Simulation summary

Compound  Symmetry  System  lab value  Functional  Remark  Result
magnesium zinc oxide MgZn₅O₆  P3m1, #156  ε_biax = +2% in the (0001) plane, all other strains zero  -  rigid-ion Morse (force field)  -  ΔE vs. the undeformed cell 9.370 meV atom⁻¹; average in-plane normal stress (+ tensile, − compressive) 6.105 GPa
Mo3InSe3  P63/m  on the lattice of Mo3InTe3  -  PET-OMAD-S (machine-learned potential)  without LO-TO splitting  highest-frequency Γ mode without LO–TO splitting 279 cm⁻¹
K3InCl6  Fm-3m  at 4.5 GPa  K3InCl6 (P21/c) at ambient pressure: volume = 27.65 Å³/atom (295 K, diffraction)  PBEsol  -  mean atomic volume 26.9 A^3/atom
Ga₂Al₂B₃As₇  I-4m2, #119  uniaxial [100] strain of +1.2%  -  PBEsol  -  conduction-band effective mass 0.30 m_0
Si₂VMo₂N₅  R3m, #160  -  -  PBEsol  -  density of states within about 0.2 eV of the Fermi energy 0.438 states/eV per atom
Ca₃TiCAs₂  P-6m2, #187  pressure: 2 GPa  -  PBE  not the ground state  unit-cell parameter a 3.756 Å; length of lattice vector c 12.86 Å; mass density 3.487 g/cm³; average nearest-neighbor distance 2.600 Å; shortest Ca nearest-neighbour distance 2.631 Å; maximum distance from Ca to its first-shell neighbors 2.934 Å
In₂GaAsSb₂  C2, #5  C2 configuration, 56% heteroatomic pairs  -  PET-MAD-S 1.6 (machine-learned potential)  -  highest Gamma-point phonon wavenumber of the calculated cell 165.0 cm⁻¹; energy relative to the Imm2 ordering -3.079 meV atom⁻¹
Eu-Y-Bi compound Eu₃Y₂Bi₃  P6₃/mcm, #193  -  -  PBE+U  -  mean atomic volume 33.5 A^3/atom
SbNbF8  Cmmm  -  -  optB88-vdW  -  calculated E_g 2.33 eV
lithium tantalum oxide LiTaO₃  Amm2, #38  -  LiTaO3 (rhombohedral, R3c): formation enthalpy = -1416 kJ/mol, or -2.935 eV/atom (powder, 298 K, oxide melt solution calorimetry with thermochemical cycle)  SevenNet-l3i5 (machine-learned potential)  -  ΔH_f -2.62 eV per atom
Sb₂S₃  -  two-dimensional (2D) nanosheet, biaxially strained in plane by +2%  -  PW91  -  calculated min. direct gap 1.335 eV
magnesium cadmium zinc oxide MgCd₂Zn₃O₆  Cm, #8  uniaxial [001] strain of +1.5%  -  MACE-MPA-0 (machine-learned potential)  -  mean atomic volume 13.8 A^3/atom